Simulation summary

At the HSE level, Cs2SnCl2I2 in I4/mmm, no. 139 shows a calculated smallest direct gap of 2.090 eV. Measurements on Cs2SnCl2I2 (I4/mmm) find an optical gap of 2.62 eV.

At the GGA-PBEsol level, MgCdCu2 in Fm-3m, no. 225 shows a density of states within about 0.2 eV of the Fermi level of 0.274 states/eV per atom, a mean Fermi velocity of 12.28 10⁵ m/s, a shear modulus (Hill average) of 34.22 GPa, a Young's modulus (Hill average) of 91.62 GPa, a Drude plasma energy (mean over directions) of 8.633 eV and a resistivity times mean free path, ρλ (mean over directions) of 8.379 10⁻¹⁶ Ω m².

According to PET-MAD-S 1.6 (machine-learned potential), PdPt3Te4 in C2/m has a lowest optical phonon at the zone centre (negative if imaginary) of 38.56 cm⁻¹.

According to GGA-PBEsol, CdMg2Zn2STe4 in Cm, no. 8 has a hole mass (harmonic mean over directions) of 0.469 m_e, a shear modulus (Hill average) of 16.81 GPa, a Young's modulus (Hill average) of 44.87 GPa, a highest zone-centre vibration of the computed cell of 333.6 cm⁻¹, an energy of mixing from CdZn4STe4 and CdMg4STe4 in the Imm2 structure of 9.870 meV/atom and a Poisson's ratio (Hill average) of 0.335.

According to GGA-PBEsol, HgCu2SiS2Se2 in Fmm2, no. 42 has a shear modulus (Hill average) of 26.67 GPa, a Young's modulus (Hill average) of 71.57 GPa, a Poisson's ratio (Hill average) of 0.342, a longitudinal speed of sound in a polycrystal of 4.348 km/s and a transverse speed of sound in a polycrystal of 2.132 km/s.

At the r²SCAN level, MgTi5 in P-6m2, no. 187 (at 10 GPa) shows a change in volume of -8.393 %.

According to PET-OMAD-S (machine-learned potential), SnGe3C2 in P3m1, no. 156 (-0.8% biaxial strain in the (0001) plane) has an energy relative to the unstrained cell of 1.434 meV/atom and a mean in-plane stress, positive in tension of -1.740 GPa.

At the HSE level, Ti3Ge2Si4 in C222, no. 21 shows an energy of formation of -0.5 eV per atom.